At the PBEsol level, α-quartz SiO2 (space group #154) (pressure: 3 GPa) shows a calculated bandgap energy of 5.90 eV. In the lab, SiO2 (quartz, P3121) at ambient pressure shows a band gap of 9.3 eV (single crystal, 298 K, indirect).
At the PET-MAD-S 1.6 (machine-learned potential) level, Al2Zr2HfN5 (space group #166) shows a V/N of 10.6 Å3/atom.
At the r2SCAN level, Ba3CaBr8 (space group Pm-3m) shows a ΔHf of -2.57 eV atom⁻¹.
According to r2SCAN, Al2NP (space group #156) (pressure: 15 GPa) has a V/N of 13.5 Å3/atom.
According to PBE0@PBE, ZrWO5 (space group Pm) (+2% biaxial strain in the (001) plane, other dimensions held) has a calculated bandgap energy of 3.09 eV.
According to PBE, Zn3CdS2Se2 (space group #156) (-3.6% biaxial strain in (0001), no Poisson relaxation) (remark: doubtful) has a static k value of 9.9.
According to MACE-MPA-0 (machine-learned potential), L12 GaPt3 (space group #221) (uniaxial [001] strain of +4.5%, laterally clamped) has a strain-induced change in total energy of 23.13 meV per atom and a stress along the uniaxial loading direction (positive for tension) of 10.25 GPa.
At the RPBE level, GaInSTe (space group #31) (uniaxially strained by +1.5% along [100]) shows a reciprocal of the direction-averaged inverse hole effective mass of 0.365 m_0.
At the EAM (force field) level, AlCo8Zr3 (space group #160) (uniaxially strained by -1.2% along [0001]) shows a strain-induced change in total energy of 1.213 meV per atom and a stress along the uniaxial loading direction (positive for tension) of -2.362 GPa.
According to HSE06, GaYBa2S5 (space group #36) (-1.5% biaxial strain parallel to (010)) has a calculated bandgap energy of 2.83 eV.
At the PBE0@PBE level, SnZrSr2O6 (space group #87) (+1.5% biaxial strain parallel to (001)) shows a calculated bandgap energy of 6.59 eV.
According to MACE-MPA-0 (machine-learned potential), Ni9CoFe2 (space group #65) has a V/N of 11.1 Å3/atom.
According to vdW-DF-C09, PtHfS4 (space group #10) has a ΔHf of -1.14 eV atom⁻¹.
At the r2SCAN+SOC level, WNb4Si5 (space group #166) shows a DOS within ~0.2 eV of EF of 0.601 states/eV per atom.
According to LDA, L12 GaFe3 ((111)-layered antiferromagnetic order) has a calculated bandgap energy of 0.00 eV.
At the PBE+D3(BJ) level, a sheet of PtSeTe (-0.5% biaxial strain in its plane) shows a ⟨dNN⟩ of 2.604 Å, a vertical distance between the top and bottom atoms of 12.86 Å, a shortest Pt–neighbor distance in the first coordination shell of 2.581 Å and a longest Pt bond length in the first coordination shell of 2.645 Å.
At the PBE level, Ag (space group Fm-3m) shows a mean Fermi velocity ⟨vF⟩ of 13.91 10⁵ m/s, a Voigt–Reuss–Hill shear modulus of 27.66 GPa, a modulus of elasticity (Hill average) of 75.46 GPa, an elastic tensor component C11 of 112.5 GPa, an elastic tensor component C12 of 82.69 GPa and an elastic tensor component C44 of 41.83 GPa. Measurements on Ag (Fm-3m) find a shear modulus of 28 GPa (fcc), a Young's modulus of 75 GPa (fcc), a C11 of 124 GPa (single crystal, 300 K), a C12 of 93 GPa (single crystal, 300 K) and a C44 of 46.1 GPa (A1, single crystal, 298 K, adiabatic).
According to PBEsol, BiPbMnBa (space group #44) (uniaxially strained by +3.6% along [001]) has a magnetic moment of 0.01 Bohr magnetons per atom.
According to r2SCAN, BaSr2Ti3O9 (space group P4/mmm) (+1.6% biaxial strain in the (001) plane, other dimensions held) has a strain-induced change in total energy of 7.695 meV per atom and an average in-plane normal stress (+ tensile, − compressive) of 6.494 GPa.
According to PBE, PtCuAl4 (space group P4/mmm) has a lattice parameter a of 4.231 Å, a c lattice constant of 5.761 Å, a ρ of 5.902 g/cm3, a ⟨dNN⟩ of 2.547 Å, a shortest Al–neighbor distance in the first coordination shell of 2.542 Å and a longest Al bond length in the first coordination shell of 2.992 Å.
According to PET-MAD-S 1.6 (machine-learned potential), Ti5SnN6 (space group C2/m) (+4.5% biaxial strain in the (001) plane) has a strain-induced change in total energy of 59.85 meV per atom and an average in-plane normal stress (+ tensile, − compressive) of 20.07 GPa.
At the PBEsol level, AgCo (space group #221) shows a magnetic moment of 0.80 Bohr magnetons per atom.
At the PBE level, Ag4HfS4 (space group I-42m) shows an electron effective mass m* of 0.32 m_0.
According to GW (G₀W₀@PBE), 4H-SnS2 (space group #186) (+1.6% biaxial strain in (0001), no Poisson relaxation) has a calculated bandgap energy of 1.84 eV. When unstrained SnS2 (4-layer polytype, P63mc) is measured, the band gap is 2.22 eV (optical absorption).
According to PBEsol, HfCoNa2O4 (space group #12) has a ΔHf of -2.22 eV atom⁻¹.
According to SevenNet-l3i5 (machine-learned potential), Zn2PH (space group P-6m2) (remark: without LO-TO splitting) has a highest optical phonon frequency at Γ of 325 cm^-1.
According to PBEsol, ordered Mg0.5Zn0.5O (space group #8) (+1% biaxial strain parallel to (010)) has a strain-induced change in total energy of 1.186 meV per atom and an average in-plane normal stress (+ tensile, − compressive) of 1.775 GPa.
At the Tersoff (force field) level, ordered Ge0.875Si0.125 (space group #25) (-3% biaxial strain parallel to (100)) shows a lowest optical phonon frequency at Γ (imaginary shown as negative) of 107.8 cm^-1.
At the PBE level, ZrSnGe2 (space group #115) shows a ρ of 4.909 g/cm3, a ⟨dNN⟩ of 2.686 Å, a lattice parameter a of 4.369 Å, a c lattice constant of 6.294 Å and a ⟨dNN⟩ (Zr site, 4-fold coordination) of 2.679 Å.
At the PBE level, B2 MgLa (space group Pm-3m) (-1% biaxial strain in the (001) plane) shows a V/N of 30.8 Å3/atom. As measured, unstrained MgLa (Pm-3m) has a volume of 31.05 Å³/atom (diffraction).
According to LAK, hexagonal BaCl2 (uniaxially strained by -0.5% along [11-20]) has an electron effective mass m* of 0.58 m_0.
According to PBEsol, YGdN2 (space group #187) (pressure: 15 GPa) has a lattice parameter a of 3.884 Å, a c lattice constant of 4.776 Å, a ρ of 7.297 g/cm3, a ⟨dNN⟩ of 2.242 Å, a shortest N–neighbor distance in the first coordination shell of 2.242 Å and a longest N bond length in the first coordination shell of 2.388 Å.